Calculated properties

hexagonal WTaN₂ (space group P-6m2, #187), (11-20) surface plane, 8.7 Å thick | r²SCAN | work function φ 4.6 eV
TaReS2Te2 (space group Imm2), neutral sulfur-on-rhenium antisite, 24-atom cell, from the pure elements | r²SCAN | energy of formation 2.3 eV
WTe2, neutral W-on-Te antisite in a sheet, 36-atom cell | HSE | EA 3.9 eV
beta-carborundum | WC | V/N 11 Å^3/atom; vs experimental value: volume = 10.35 Å³/atom (diffraction)